Calculated properties

Task: estimate the r²SCAN result for hafnium rhodium germanide (HfRhGe) [P-62m] (-1.5% (10-10) biaxial strain).
Answer: lattice constant c 3.855 Å, density 12.24 g/cm³, mean distance to the nearest neighbour 2.584 Å, shortest distance from Hf to its first shell of neighbours 2.740 Å, longest distance from Hf to its first shell of neighbours 3.446 Å and strain normal to the (10-10) plane 1.554 %
Experimentally, unstrained HfRhGe (P-62m) has a = 6.591, c = 3.882 Å (X-ray powder diffraction).

Task: estimate the GFN1-xTB (tight binding) result for zinc-blende CuBr.
Answer: mean electron effective mass 0.32 m_e
In the lab, it shows an electron mass of 0.21 m_e (zinc blende).

Q: What does PBEsol give for Mg2BVO6 [R3] (-3% uniaxial strain parallel to [11-20])?
A: The mean electron effective mass is 3.03 m_e.

Task: estimate the PBE result for KAg2AsO4 [I-42m] (uniaxially strained by +3% along [110], zero transverse strain).
Answer: mean distance to the nearest neighbour 2.052 Å, shortest distance from O to its first shell of neighbours 1.739 Å and longest distance from O to its first shell of neighbours 1.746 Å